DFT results

Nb3W5 [P4/mmm] was studied in LDA, where its D(E) averaged from about 0.2 eV below to about 0.2 eV above EF equals 0.495 states/eV per atom.
CoGa2 [P4/mmm] (+2% biaxial strain in the (110) plane) was studied in PBEsol, where its electron-phonon mass enhancement parameter λ equals 0.353 and its mean free path le of conduction electrons at 300 K equals 10.54 nm.
2H-SiC [P63mc] (+2.25% shear strain between [11-20] and [1-100]) was studied in r2SCAN, where its avg. NN distance rNN equals 1.875 Å, its shortest Si–neighbor distance in the first coordination shell equals 1.875 Å and its maximum first-shell bond length around silicon equals 1.897 Å.
ordered ZnS0.75Se0.25 [Amm2] was studied in GLLB-SC, where its calculated minimum direct band gap equals 3.030 eV.
Within PBEsol, ordered Mg0.4Cd0.2Zn0.4Se [I-4m2] (on the lattice of Mg2CdZn2S5) is found to have a lowest optical-branch frequency at the BZ center (negative for an imaginary mode) of -30.38 cm^-1, a ⟨ε∞⟩ of 6.163, a direction-averaged n(0) of 2.483 and an extraordinary minus ordinary refractive index of -0.022.
Within DD-RSH-CAM+SOC, cubic cadmium telluride (-1.6% uniaxial strain along [110]) is found to have a calculated energy band gap of 1.48 eV. When unstrained CdTe (F-43m) is measured, the band gap is 1.45 eV (bulk).
B8 barium oxide (-3% biaxial strain in the (11-20) plane) was studied in PBEsol, where its calculated energy band gap equals 2.36 eV. Experimentally, unstrained BaO (rocksalt, Fm-3m) has a band gap of 4.0 eV.
CoSn2I6 [C2/m] (on the lattice of CoPb2I6) was studied in rVV10 (remark: without LO-TO splitting), where its highest optical phonon frequency at Γ equals 145 cm^-1.
magnesium telluride (MgTe) [R3m] (+0.5% biaxial strain in the (0001) plane) was studied in PBEsol, where its strain energy equals 0.307 meV/atom and its average in-plane normal stress (+ tensile, − compressive) equals 0.294 GPa.
ScLa [P4/nmm] was studied in HSE06, where its D(E) averaged from about 0.2 eV below to about 0.2 eV above EF equals 1.417 states/eV per atom.
ordered Ge0.5Si0.5HfSb [P-4m2] was studied in mBEEF, where its cell volume per atom equals 19.6 Å³ per atom.
ordered ZnS0.5Se0.5 [I-42d] (-1% biaxial strain in the (110) plane) was studied in DD-RSH-CAM, where its calculated energy band gap equals 3.36 eV.
Within LDA, TiIr [Cmmm] (remark: doubtful: it includes the strain energy of another functional's geometry) is found to have a formation enthalpy of -0.89 eV per atom.
Within HISS, CdSe [Cmc21] is found to have a calculated energy band gap of 1.96 eV. In the lab, CdSe (hexagonal) shows a band gap of 1.75 eV (A valence band).
Within PBEsol+DMFT, titanium monofluoride (TiF) [R-3m] (at 6 GPa) is found to have a largest local d moment surviving at long times in the paramagnet of 0.067 μ_B, a highest instantaneous on-site magnetic moment of the d electrons of 1.549 μ_B and a mass enhancement m*/m of 1.236.
Within PBEsol, Ti3MoCo2 [Fmm2] is found to have a cell volume per atom of 13.9 Å³ per atom.
Within rev-vdW-DF2, Mg6In2N [Fm-3m] is found to have a formation enthalpy of -0.29 eV per atom.
Within PBEsol, Al3PAsSb [P3m1] (+2.4% biaxial strain in the (11-20) plane) is found to have a calculated energy band gap of 0.23 eV.
Ti5Ru [Cmmm] (+1% uniaxial strain along [100]) was studied in PBEsol (remark: without LO-TO splitting), where its highest optical phonon frequency at Γ equals 263 cm^-1.
Within r2SCAN, scheelite-type calcium molybdate (+1% biaxial strain in the (110) plane) is found to have a cell volume per atom of 13.1 Å³ per atom. Experiment gives unstrained CaMoO4 (I41/a) a volume of 12.98 Å³/atom (diffraction).
Within HSE06, ordered Cd2Si0.5Ge0.5O4 [F-43m] (on the lattice of Zn4SiGeO8) is found to have a calculated energy band gap of 3.93 eV.
InHBr2 [P6_3/mmc] was studied in HSE06+D3 (remark: without LO-TO splitting), where its highest optical phonon frequency at Γ equals 950 cm^-1.
CdHg2S3 [Cmc2_1] was studied in MACE-MPA-0+D3(BJ) (machine-learned potential), where its incompressibility equals 55 GPa.
Within SOGGA, Ti4Co2Al3Ga3 [I4/mmm] is found to have a magnetic moment of 0.00 μB per atom.
Within PBE0, Al5P2As2Sb [R3m] (at 6 GPa) is found to have a cell volume per atom of 21.5 Å³ per atom.
Pt2CdCu [P4/mmm] was studied in r2SCAN, where its formation enthalpy equals -0.28 eV per atom.
PdNiSn [P4/nmm] was studied in PBEsol, where its D(E) averaged from about 0.2 eV below to about 0.2 eV above EF equals 0.265 states/eV per atom, its direction-averaged Drude plasma frequency equals 3.321 eV, its Drude plasma frequency for light polarized in the basal plane equals 3.459 eV, its bare c-axis plasma frequency ωp,c equals 3.027 eV, its direction-averaged resistivity scaling figure of merit (ρ0λ) equals 23.71 10⁻¹⁶ Ω m² and its ρλ perpendicular to the c-axis equals 21.59 10⁻¹⁶ Ω m².
ordered Ta0.5Nb3.5Al0.5Ga0.5Ge [P1] was studied in vdW-DF2, where its formation enthalpy equals -0.17 eV per atom.
ordered Ga0.75Al0.25P0.25As0.75 [Pmm2] (+3% biaxial strain in the (001) plane, other dimensions held) was studied in r2SCAN, where its calculated minimum direct band gap equals 1.012 eV.
Within r2SCAN, CdZn2S3 [I-4m2] is found to have a cell volume per atom of 21.4 Å³ per atom.
Ta2NbN3 [Cm] was studied in r2SCAN, where its formation enthalpy equals -1.34 eV per atom.
Within MS0, ZrGeSiN4 [Imma] is found to have an electron effective mass of 0.37 mₑ.